First-principles data

[N12-SX] FrKNaAs (space group P-3m1): calculated band gap = 0.21 eV
[DFT (r2SCAN)] C6 Co1 Cs2 N6 Na1 (space group Fm-3m): calculated band gap = 4.84 eV
[hybrid DFT (HSE06)] As3 B7 N2 P2 (space group Cm): calculated band gap = 1.37 eV
[hybrid DFT (HSE06)] As2 Pb2 Po2 S3 (space group P-3m1): calculated band gap = 0.41 eV
[r2SCAN+rVV10] Hf2 Mo1 O10 W1 (space group Pm): calculated band gap = 1.23 eV
[PBE0-1/3] triclinic Ag2Mo2O7: calculated band gap = 5.08 eV [experiment: band gap 2.63 eV (diffuse reflectance)]
[PBE0] CdGePSb (space group C2): calculated band gap = 1.20 eV
[vdW-DF2] Mn1 Mo1 O4 (space group P4/nbm) (remark: not the ground state): calculated band gap = 0.60 eV
[r2SCAN-L] Mo1 Se3 Te3 W2 (space group P3m1), 2 GPa: calculated band gap = 0.00 eV
[DFT (r2SCAN)] Al3S2 (space group R-3m), on the lattice of Al3Se2: calculated band gap = 0.00 eV
[DFT-PBEsol] M-type LuTaO4, ε_biax = +2% in the (100) plane: calculated band gap = 3.91 eV
[optB88-vdW] La2WO6 (space group Pmn21), -0.75% biaxial strain in the (001) plane: calculated band gap = 2.93 eV
[mBEEF] Au1 Fe1 (space group P4/mmm): calculated band gap = 0.00 eV
[hybrid DFT (HSE06)] Nb1 Pt3 (space group Pm-3m), lattice fixed to that of NbIr3: calculated band gap = 0.00 eV
[M08-SO] Cu4UO5 (space group I4/m): calculated band gap = 5.35 eV
[DFT (r2SCAN)] BaCaCuZn4Ge3 (space group P-4m2), +3% biaxial strain in the (001) plane: calculated band gap = 0.00 eV